First-principles data

| compound | space group | theory | compression modulus [GPa] | lab value |
|---|---|---|---|---|
| Zr3Cu4Ge4 | Immm | DFT (r2SCAN) | 143 | - |
| Mo1 N2 | P-6m2 | DFT (r2SCAN) | 349 | Mo1 N2 (3-layer polytype, R3m): bulk modulus 77 GPa (powder, 300 K, synchrotron XRD in diamond-anvil cell) |
| Se4 Ta2 Ti1 | C2/m | DFT (r2SCAN) | 92 | - |
| Ag1 Rh1 S2 | R3m | DFT (r2SCAN) | 98 | - |
| T2-MgAl<sub>2</sub>C<sub>2</sub> | P-3m1 | DFT (r2SCAN) | 143 | - |
| Al2 Ge2 Sr1 | P-3m1 | DFT (r2SCAN) | 61 | - |
| Sc2Ti2N3 | R-3m | DFT (r2SCAN) | 200 | - |
| cubic SrMn<sub>7</sub>O<sub>12</sub> | - | DFT (r2SCAN) | 209 | - |
| F2 Sr2 Te1 | I4/mmm | DFT (r2SCAN) | 51 | - |
| O3 Rb2 Sn1 | Cmcm | DFT (r2SCAN) | 51 | - |
| Ba2 Mo1 O6 Zn1 | Fm-3m | r2SCAN+rVV10 | 147 | - |
| As1 Ru1 Te1 | P2<sub>1</sub>/c | DFT (r2SCAN) | 131 | - |
| Nb1 O1 | Pm-3m | DFT (r2SCAN) | 260 | - |
| Cs2MgBr4 | Pnma | r2SCAN+rVV10 | 13 | - |
| Pb1 Pd4 Sb3 | P-6m2 | DFT (r2SCAN) | 109 | - |
| cotunnite (PbCl2) | Pnma | r2SCAN+rVV10 | 33 | bulk modulus 28.94 GPa (orthorhombic, single crystal, 298 K, adiabatic, Hill average from single-crystal elastic constants, Brillouin scattering) |
| Cu3 Ge1 | P6<sub>3</sub>/mmc | DFT (r2SCAN) | 145 | - |
| Nb4SnC3 | P63/mmc | DFT (r2SCAN) | 222 | - |
| B2 RuSi | - | DFT (r2SCAN) | 281 | - |
| Sr3ZnSe4 | P-43m | r2SCAN+rVV10 | 37 | - |
| Al31 As24 Ir1 Sb8 | R3m | r2SCAN+rVV10 | 72 | - |
| B1 Hf5 Pb3 | P6<sub>3</sub>/mcm | DFT (r2SCAN) | 112 | - |
| Cu1 F1 Nb1 O3 | P-1 | r2SCAN+U | 94 | - |
| Nb1 P18 Sb18 Sc35 | P3m1 | DFT (r2SCAN) | 86 | - |
| Cu1 O8 P2 Sr1 Zn1 | P-1 | DFT (r2SCAN) | 94 | - |
| Al4 Cu8 La1 | I4/mmm | DFT (r2SCAN) | 115 | - |
| B2 ScCu | Pm-3m | DFT (r2SCAN) | 96 | - |
| Cu1 Ga2 Gd1 | Cmcm | DFT (r2SCAN) | 91 | - |
| GaPb2Sb | I-42d | DFT (PBEsol) | 35 | - |
| Cu2 Zn1 | P-3m1 | DFT (r2SCAN) | 140 | - |
| Cu5 O18 Te3 Zn4 | C2/c | DFT (r2SCAN) | 135 | - |
| V6GeSi | Pm-3 | DFT (PBEsol) | 205 | - |